Calculated properties

Si<sub>5</sub>GeP<sub>8</sub> in Pm (biaxial ε<sub>∥</sub> = +1.5%, (010) plane) was studied in PBE, where its volume per atom equals 21.2 A^3/atom.

Within SevenNet-0 (machine-learned potential), TiSiC<sub>2</sub> in Cm is found to have a G<sub>Hill</sub> of 60.96 GPa, an E<sub>VRH</sub> of 165.4 GPa, a ν<sub>VRH</sub> of 0.356, a longitudinal wave velocity of the polycrystalline aggregate of 8.780 km s⁻¹, a shear sound speed (polycrystalline) of 4.146 km s⁻¹ and a Θ<sub>D</sub> (elastic) of 611.8 K.

Ti<sub>4</sub>Ta<sub>3</sub>VC<sub>8</sub> in C2/m was studied in r2SCAN+rVV10 (remark: doubtful: it includes the strain energy of another functional's geometry), where its formation energy from the elements equals -0.92 eV atom⁻¹.

Within PBEsol, wurtzite AlP in P63mc (-1% biaxial strain in the (0001) plane) is found to have a cell length a of 3.820 angstrom, a unit cell dimension c of 6.371 angstrom, a D<sub>calc</sub> of 2.390 g/cm³, an average nearest-neighbour interatomic distance of 2.351 angstrom, a shortest center-to-vertex distance in the P coordination polyhedron of 2.351 angstrom and a maximum distance from P to its first-shell neighbors of 2.372 angstrom. As measured, unstrained AlP (zincblende, F-43m) has a density of 2.42 g/cm³ (298 K).

cubic PTO in Pm-3m was studied in AM05, where its volume per atom equals 12.0 A^3/atom. When PbTiO3 (P4mm) is measured, the volume is 12.67 Å³/atom (158 K, diffraction).

calcium tin oxide in Pm-3m (same cell size and shape as SrSnO<sub>3</sub>) was studied in PBEsol0, where its calculated band-gap energy equals 3.26 eV. In experiments on unstrained CaSnO3 (Pnma), the band gap is 4.6 eV (powder, diffuse reflectance).

Ag<sub>2</sub>Ga in P-62m (biaxial ε<sub>∥</sub> = +0.5%, (0001) plane) was studied in PET-OMat-S (machine-learned potential), where its total energy per atom referenced to zero strain equals 0.376 meV per atom and its half-trace of the in-plane stress tensor (compression negative) equals 0.694 GPa.

Within PBE, rutile-type ruthenium(IV) oxide (remark: without LO-TO splitting) is found to have a top zone-centre optical mode of 679 cm^-1. Experimentally, it has a highest zone-centre phonon of 716 cm⁻¹ (rutile, single crystal, B2g, highest of Raman-active modes only, Raman scattering).

Within r2SCAN, In3Al3N4As2 in P3m1 is found to have a cell length a of 3.622 angstrom, a unit cell dimension c of 17.73 angstrom, a D<sub>calc</sub> of 5.203 g/cm³, an average nearest-neighbour interatomic distance of 2.112 angstrom, a shortest center-to-vertex distance in the As coordination polyhedron of 2.337 angstrom and a maximum distance from As to its first-shell neighbors of 2.638 angstrom.

Within PBEsol, Cr3Si-type Nb<sub>3</sub>Pt ([110] axis strained uniaxially by +2%) is found to have a D<sub>calc</sub> of 11.60 g/cm³, an average nearest-neighbour interatomic distance of 2.639 angstrom, a shortest center-to-vertex distance in the Nb coordination polyhedron of 2.556 angstrom, a maximum distance from Nb to its first-shell neighbors of 3.191 angstrom and a mean strain normal to the load axis of -0.667 %. Experimentally, unstrained Nb3Pt (Pm-3n) has a density of 11.5 g/cm³.

Within LDA, Cd<sub>4</sub>Te<sub>3</sub>Se in P-43m is found to have a G<sub>Hill</sub> of 15.26 GPa, an E<sub>VRH</sub> of 41.45 GPa, a C<sub>11</sub> of 60.97 GPa, a C<sub>12</sub> of 42.64 GPa and a C<sub>44</sub> of 21.47 GPa.

Within rigid-ion Morse (force field), trigonal SnGeTi2O8 in #143 (under 1.5 GPa) is found to have a volume per atom of 22.8 A^3/atom.

Within PBE, wurtzite indium(III) phosphide is found to have a calculated band-gap energy of 0.50 eV. When InP (P63mc) is measured, the band gap is 1.42 eV (nanostructure, 300 K, photoluminescence).

Within PBE, magnesium cobaltite in Pmmn (biaxial ε<sub>∥</sub> = -2.4%, (100) plane) (remark: doubtful) is found to have a harmonic mean of the directional hole effective masses of 3.162 m₀.

Pd<sub>2</sub>GeSi in P2<sub>1</sub>/m was studied in SevenNet-0 (machine-learned potential), where its softest optical mode frequency at q = 0 (negative if unstable) equals 53.04 cm^-1.

Within PBE, ZrCo<sub>3</sub>B<sub>2</sub> in P6/mmm is found to have a calculated band-gap energy of 0.00 eV.